First-principles data

When L21 Co2MnGa (+0.8% uniaxial strain along [110]) is calculated with r2SCAN meta-GGA (remark: without LO-TO splitting), the top zone-centre optical mode is 278 cm⁻¹. When Co2MnGa (Fm-3m) is measured, the highest zone-centre phonon is 260 cm⁻¹ (film, room-temperature infrared reflectance and transmittance).